Computed values

Compound, Space group, System, expt., Theory, Remark, Result
Nb-Ni compound Nb2Ni, P6_3/mmc, -, -, r²SCAN, -, computed electronic band gap 0.00 eV
CuInSiTe4, I-4, -, -, PBEsol, -, bulk modulus K 31 GPa
Fe-Pd-Cu compound FePdCu2, P4mm, "ε_[100] = +2%, uniaxial", -, HSE06, -, atomic volume 13.3 Å3/atom
BrClHNa, Cm, +1.5% biaxial strain parallel to (100), -, AM05, -, atomic volume 27.3 Å3/atom
niobium gallium carbide MAX phase, -, "(0001)-plane biaxial strain: +1.5%, cell clamped out of plane", -, r²SCAN, without LO-TO splitting, highest optical phonon frequency at Γ 610 cm^-1
AlB2P3, P3m1, -, -, LDA, doubtful: the gap is so narrow that the bands may be crossed or inverted, computed electronic band gap 0.07 eV
Ba4PSb, P4/mmm, with the lattice vectors of Ba4AsP, -, PBEsol, -, basal-plane resistivity due to electron-phonon scattering at 300 K 79.03 μΩ-cm; c-axis resistivity due to electron-phonon scattering at 300 K 82.02 μΩ-cm; electron-phonon coupling constant λ 0.348; 300 K electron mean free path 4.369 nm
Cu2O, Pn-3m, -, "highest zone-centre phonon 605 cm⁻¹ (cuprite, single crystal, infrared reflectance with Kramers-Kronig transformation)", PBEsol, without LO-TO splitting, highest optical phonon frequency at Γ 651 cm^-1
GeSi, P6_3mc, -, -, PBEsol, -, lowest zone-center optical phonon frequency (negative if imaginary) 49.79 cm^-1
Ta-Ni-Cu compound TaNiCu4, F-43m, -, -, TM, -, atomic volume 12.2 Å3/atom
Zr-Au-Cd compound Zr3Au2Cd, P4/mmm, -, -, HSE06, -, formation energy -0.34 eV atom⁻¹
rubidium zinc phosphide RbZnP, P6_3/mmc, -, -, PBEsol, doubtful, total (electronic + ionic) dielectric constant 12.2
tantalum cobalt boride TaCo2B2, I4/mmm, -2.25% biaxial strain parallel to (110), -, HSE03, -, lowest zone-center optical phonon frequency (negative if imaginary) 160.8 cm^-1
tin(II) bromide (SnBr2), C2/m, "ε_[100] = -1.5%, uniaxial", unstrained SnBr2 (Pnma): band gap 3.4 eV, DD-PBE0+SOC, -, computed Eg^dir 2.915 eV
ruthenium nickel palladium silicide Ru4NiPd3Si4, I-42m, -, -, HSE06, doubtful, formation energy -0.47 eV atom⁻¹
Ca2LiPSe, P4/mmm, -, -, PBEsol, -, atomic volume 25.5 Å3/atom
calcium pyrotantalate (Ca2Ta2O7), Fd-3m, "ε_[111] = -1.5%, uniaxial", unstrained Ca2Ta2O7 (Fd-3m): volume 12.67 Å³/atom (diffraction), HSE06, -, atomic volume 12.8 Å3/atom
potassium calcium magnesium arsenide K2CaMgAs2, P-4m2, -, -, HISS, -, CBM effective mass 0.20 m₀
LaPtAs, P-6m2, -, -, vdW-DF2, -, θD from elastic constants 188.8 K
HfZrS4, P2/m, -0.8% biaxial strain in the (001) plane, -, HSE06+D3(BJ), -, computed Eg^dir 1.817 eV
Br2Fe2OS2Sr2, I4/mmm, -, -, r²SCAN, -, atomic volume 20.5 Å3/atom
gallium aluminum selenide GaAlSe3, R3c, -, -, MS-PBEl, -, harmonic mean of the directional hole effective masses 0.483 m₀
hexagonal FeGe, P6/mmm, -3.6% uniaxial strain along [1-100], "unstrained FeGe (cubic B20, P213): highest zone-centre phonon 290 cm⁻¹ (single crystal, far-infrared reflectivity)", PET-OMat-S (machine-learned potential), without LO-TO splitting, highest optical phonon frequency at Γ 332 cm^-1
Rb3CdH5, I4/mcm, -, -, HSE06, -, computed Eg^dir 4.260 eV